Computed values

We ran DFT (PBEsol) on CdK4As2 (space group R-3m, No. 166) and found that its stiffness matrix element C44 is 4.93 GPa, its Voigt-Reuss-Hill Poisson ratio ν_VRH is 0.290, its polycrystalline P-wave velocity is 3.157 km/s, its transverse elastic wave velocity in the polycrystal is 1.718 km/s and its ΘD (elastic) is 170.5 K.
We ran PET-OMAD-S+D3(BJ) (machine-learned potential) on InGa4PAs4 (space group R3m) and found that its stiffness matrix element C44 is 29.64 GPa, its Voigt-Reuss-Hill Poisson ratio ν_VRH is 0.287, its empirical Vickers hardness estimate is 5.143 GPa, its polycrystalline P-wave velocity is 4.617 km/s, its transverse elastic wave velocity in the polycrystal is 2.525 km/s and its ΘD (elastic) is 296.9 K.
When Cu2Rh3Al5 (space group P4/mmm) is calculated with MACE-MPA-0 (machine-learned potential), the stiffness matrix element C44 is 96.70 GPa, the Voigt-Reuss-Hill Poisson ratio ν_VRH is 0.305, the polycrystalline P-wave velocity is 6.043 km/s, the transverse elastic wave velocity in the polycrystal is 3.200 km/s and the ΘD (elastic) is 448.9 K.
We ran SevenNet-0+D3(BJ) (machine-learned potential) on ZnCaOTe (space group P63mc, No. 186) and found that its stiffness matrix element C44 is 24.24 GPa, its Voigt-Reuss-Hill Poisson ratio ν_VRH is 0.333, its polycrystalline P-wave velocity is 4.207 km/s, its transverse elastic wave velocity in the polycrystal is 2.106 km/s and its ΘD (elastic) is 254.3 K.
When Cu2AgIr (space group P4/mmm, No. 123) is calculated with HISS, the stiffness matrix element C44 is 75.04 GPa.
When AuK2I (space group Fm-3m, No. 225) is calculated with DFT (PBEsol), the stiffness matrix element C44 is 7.24 GPa, the Voigt-Reuss-Hill Poisson ratio ν_VRH is 0.267, the polycrystalline P-wave velocity is 2.365 km/s, the transverse elastic wave velocity in the polycrystal is 1.333 km/s and the ΘD (elastic) is 136.7 K.
We ran PET-OMat-S (machine-learned potential) on LiSrAs (space group P-6m2, No. 187) and found that its stiffness matrix element C44 is 16.14 GPa, its Voigt-Reuss-Hill Poisson ratio ν_VRH is 0.222, its polycrystalline P-wave velocity is 4.247 km/s, its transverse elastic wave velocity in the polycrystal is 2.537 km/s and its ΘD (elastic) is 288.0 K.
When MgSc2In (space group Fm-3m) is calculated with DFT (PBEsol), the stiffness matrix element C44 is 71.60 GPa and the Voigt-Reuss-Hill Poisson ratio ν_VRH is 0.272.
We ran PET-OMAD-S (machine-learned potential) on CdNaKSe2 (space group I-4m2, No. 119) and found that its stiffness matrix element C44 is 0.70 GPa and its Voigt-Reuss-Hill Poisson ratio ν_VRH is 0.375.
We ran MACE-MPA-0 (machine-learned potential) on CuRu2Nb (space group P4/mmm, No. 123) (remark: doubtful: it relaxed to a cell whose proportions differ from the given one's by over 8%) and found that its stiffness matrix element C44 is 139.6 GPa, its Voigt-Reuss-Hill Poisson ratio ν_VRH is 0.341, its polycrystalline P-wave velocity is 6.019 km/s, its transverse elastic wave velocity in the polycrystal is 2.960 km/s and its ΘD (elastic) is 406.9 K.
When GaZr4C2S (space group P-6m2, No. 187) is calculated with SevenNet-0 (machine-learned potential), the stiffness matrix element C44 is 54.32 GPa, the Voigt-Reuss-Hill Poisson ratio ν_VRH is 0.324, the polycrystalline P-wave velocity is 5.756 km/s, the transverse elastic wave velocity in the polycrystal is 2.935 km/s and the ΘD (elastic) is 384.2 K.
When IrLaScSr2 (space group P4/mmm, No. 123) is calculated with PET-MAD-S 1.6 (machine-learned potential), the stiffness matrix element C44 is 18.15 GPa, the Voigt-Reuss-Hill Poisson ratio ν_VRH is 0.281, the polycrystalline P-wave velocity is 3.413 km/s, the transverse elastic wave velocity in the polycrystal is 1.884 km/s and the ΘD (elastic) is 186.6 K.
When B2 FeSi (P = 6 GPa) is calculated with r2SCAN meta-GGA, the stiffness matrix element C44 is 128.5 GPa, the Voigt-Reuss-Hill Poisson ratio ν_VRH is 0.289, the polycrystalline P-wave velocity is 8.392 km/s, the transverse elastic wave velocity in the polycrystal is 4.572 km/s and the ΘD (elastic) is 706.1 K. Experiment gives FeSi (P213) at ambient pressure a Debye temperature of 690 K (from elastic constants, ultrasonic elastic constants).
We ran MACE-MPA-0 (machine-learned potential) on ordered Ba0.25Sr0.75SnO3 (space group P4/mmm, No. 123) and found that its stiffness matrix element C44 is 77.59 GPa, its Voigt-Reuss-Hill Poisson ratio ν_VRH is 0.244, its polycrystalline P-wave velocity is 6.311 km/s, its transverse elastic wave velocity in the polycrystal is 3.674 km/s and its ΘD (elastic) is 502.6 K.
When Fe2BaP2 (space group I4/mmm, No. 139) is calculated with PET-OMAD-S (machine-learned potential), the stiffness matrix element C44 is 52.19 GPa, the Voigt-Reuss-Hill Poisson ratio ν_VRH is 0.220, the polycrystalline P-wave velocity is 5.014 km/s, the transverse elastic wave velocity in the polycrystal is 3.004 km/s and the ΘD (elastic) is 382.9 K.
When Al2LaCaSi2 (space group P-3m1, No. 164) is calculated with PET-OMAD-S (machine-learned potential), the stiffness matrix element C44 is 46.11 GPa, the Voigt-Reuss-Hill Poisson ratio ν_VRH is 0.245, the polycrystalline P-wave velocity is 5.572 km/s, the transverse elastic wave velocity in the polycrystal is 3.239 km/s and the ΘD (elastic) is 382.2 K.